{"compound": "In2MnZr2Se6", "space_group": "C2/m", "method": "DFT-HSE06", "calculated Eg [eV]": 0.55}
{"compound": "In2Ga2AlN5", "space_group": "C2", "system": "(100) surface, 11.1 Å film", "method": "DFT-HSE06", "calculated Eg [eV]": 1.37}
{"compound": "tetragonal Ga1 Ge1 Mn2", "space_group": "I4mm", "method": "HSE03", "calculated Eg [eV]": 0.00}
{"compound": "Mg6Sn5Bi", "space_group": "Immm", "system": "(001) surface, 7.2 Å film", "method": "DFT-HSE06", "calculated Eg [eV]": 0.00}
{"compound": "VTlF2", "space_group": "R-3m", "system": "(11-20) surface, 9.8 Å film", "method": "DFT-HSE06", "calculated Eg [eV]": 0.00}
{"compound": "tetragonal Ga3 Ta5(100) surface", "space_group": "I4/mcm", "system": "thickness t = 10.2 Å", "method": "r2SCAN+SOC", "calculated Eg [eV]": 0.00}
{"compound": "monoclinic ordered MoSe₀.₅Te₁.₅", "space_group": "P2/m", "system": "atomically thin sheet, layer count 1", "method": "MS-PBEl", "calculated Eg [eV]": 1.19}
{"compound": "orthorhombic Cd4 Ge1 Se8 Si1", "space_group": "Amm2", "method": "DFT-HSE06", "calculated Eg [eV]": 2.38}
{"compound": "monoclinic Ru2 V5(001) surface", "space_group": "C2/m", "system": "thickness t = 13.1 Å", "method": "BLYP", "calculated Eg [eV]": 0.00}
{"compound": "hexagonal Pb1 Se2 Zn1", "space_group": "P6₃mc", "system": "atomically thin sheet, 2-layer slab", "method": "vdW-DF2", "calculated Eg [eV]": 0.00}
{"compound": "monoclinic S1 Sb2 Se1 Te1", "space_group": "C2/m", "method": "HISS", "calculated Eg [eV]": 0.22}
{"compound": "hexagonal Cu7 Zn2(10-10) surface", "space_group": "P-62m", "system": "thickness t = 18.0 Å", "method": "DFT-HSE06", "calculated Eg [eV]": 0.00}
{"compound": "trigonal In1 Pd6 Y2", "space_group": "P-3m1", "method": "DFT-r2SCAN", "calculated Eg [eV]": 0.00}
{"compound": "trigonal C1 Hf2 N4(11-20) surface", "space_group": "P-3m1", "system": "thickness t = 3.5 Å", "method": "HISS+SOC", "calculated Eg [eV]": 3.10}
{"compound": "monoclinic gadolinium orthoniobate(010) surface", "system": "thickness t = 5.5 Å", "method": "PBEsol+SOC", "calculated Eg [eV]": 2.54, "experiment": "bulk GdNbO4 (monoclinic fergusonite, C2/c): band gap 4.93 eV (powder, UV-vis diffuse reflectance)"}
{"compound": "rhombohedral Ge4 S2 Se1 Te1(11-20) surface", "space_group": "R3m", "system": "thickness t = 9.8 Å", "method": "DFT-HSE06", "calculated Eg [eV]": 1.25}
{"compound": "BeCu", "space_group": "Pm-3m", "system": "(110) surface, 15.1 Å film", "method": "DFT-HSE06", "calculated Eg [eV]": 0.00}
{"compound": "trigonal Fe1 I1 O6 Sr1(11-20) surface", "space_group": "P312", "system": "thickness t = 10.4 Å", "method": "r2SCAN+rVV10", "remark": "not the ground state", "calculated Eg [eV]": 1.39}
{"compound": "hexagonal In3 La3 Rh2(10-10) surface", "space_group": "P-62m", "system": "thickness t = 19.8 Å", "method": "r2SCAN+SOC", "calculated Eg [eV]": 0.00}
{"compound": "monoclinic Ag1 Au6 Ni2 Pd1 Sr2", "space_group": "C2", "method": "DFT-PBEsol", "calculated Eg [eV]": 0.00}
{"compound": "monoclinic Al1 Ga4 In1 O12 Sc2", "space_group": "C2", "method": "DFT-r2SCAN", "calculated Eg [eV]": 3.35}
{"compound": "orthorhombic ordered Mg₀.₅Zn₀.₅S(001) surface", "space_group": "Pnma", "system": "thickness t = 20.6 Å", "method": "r2SCAN+D3(BJ)-ATM", "calculated Eg [eV]": 2.84}
{"compound": "orthorhombic Hf1 N1 Zr2(100) surface", "space_group": "Immm", "system": "thickness t = 9.9 Å", "method": "DFT-PBEsol", "calculated Eg [eV]": 0.00}
{"compound": "orthorhombic Au1 Ba1 Lu1 Te3", "space_group": "Cmcm", "method": "optPBE-vdW", "calculated Eg [eV]": 0.76}